DFT results

compound, space group, case, theory, remark, calculated energy gap [eV], expt.
BaSr3Pt4Te4, C2/m, -0.5% uniaxial strain along [010], HISS, -, 0.00, -
Al4SiO8, C2/m, biaxially strained by -2.4% in the (001) plane, DFT-PBEsol, -, 4.91, "unstrained Al4SiO8 (mullite, Pbam): band gap = 7.7 eV (single crystal, electron energy loss)"
PtCoO2, R-3m, +1.12% shear strain between [1-100] and [0001], DFT-r2SCAN, -, 0.00, "unstrained PtCoO2 (delafossite 3R, R-3m): band gap = 0 eV (metallic, no gap)"
YbLiSe2, R-3m, in the LiYbS2 lattice, DFT-PBEsol, doubtful; 4f levels left out, 0.81, -
GaMn2VO6, R3, biaxially strained by +1.6% in the (0001) plane, DFT (LDA), -, 0.00, -
AlNaTe2, P-3m1, -, DD-r2SCANH, -, 1.48, -
Ag, Im-3m, -, rSCAN, -, 0.00, "Ag (phase not stated): band gap = 0 eV (a metal, no gap)"
Cd3S2Te, Cm, biaxially strained by +3% in the (001) plane, GW (G0W0@PBEsol), -, 1.05, -
ZrPo, P6_3/mmc, -, WC, -, 0.00, -
LiNbO3-type ZnGeO3, R3c, at 1.5 GPa, DFT-HSE06, -, 3.78, -
LaAg5Se4, C2/m, -, SG4, -, 0.00, -
Bi6TeO12, R-3, -, HLE16, -, 2.72, -
TiMg8Si3Se16, Pm, -, GW (G0W0@r2SCAN), -, 3.23, -
SnRhTe, P2_1/c, biaxially strained by -1.5% in the (010) plane, DFT-HSE06, -, 0.50, -
Ni2CoMo2Si4, P3m1, -, DFT-HSE06, -, 0.00, -
Pt3TiSe6Te2, P3m1, in the HfPt3Se6Te2 lattice, rev-vdW-DF2, -, 0.00, -
PbAlTi6, P-6m2, -, DFT-PBEsol, -, 0.00, -
NiNa2O3, C2/m, in the Na2PdO3 lattice, DFT-HSE06, -, 2.15, -
WSeTe, P1, -, HSE03, -, 0.00, -
HfNb3In2, P1, -, optB88-vdW, -, 0.00, -
ordered MgS0.5Se0.5, C2/c, -, rSCAN, -, 2.77, -
Cu2W3Ta, Cmmm, "uniaxially strained by +3% along [010], zero transverse strain", DFT-HSE06, -, 0.00, -
NiRuTaSi3, R3m, -, DFT-r2SCAN, -, 0.00, -
In2H2FBr3, P3m1, -, r2SCAN+D3(BJ), -, 1.12, -
Cd2PbSTe2, Imm2, -, DD-PBE0, -, 1.63, -
Pd8Mo, I4/mmm, "+1.5% (001) biaxial strain, out-of-plane dimension fixed", r2SCAN-L, -, 0.00, -
CIN, Pmmn, -, HSE06+D3, -, 5.45, -
NaSbO3, Cmcm, "uniaxially strained by +2% along [010], zero transverse strain", HSE06@PBE, -, 2.27, "unstrained NaSbO3 (ilmenite, R-3): band gap = 3.6 eV"
MoW3Te8, Cm, -, HSE12s, -, 0.00, -
YAu5S4, P-1, -, DFT-HSE06, -, 1.20, -
TiSn2HfS8, C2/m, -, rMS-RPBEl, -, 0.43, -
Zn4Sr2GeSi3, P-4m2, biaxially strained by +2% in the (001) plane, DFT-r2SCAN, -, 0.00, -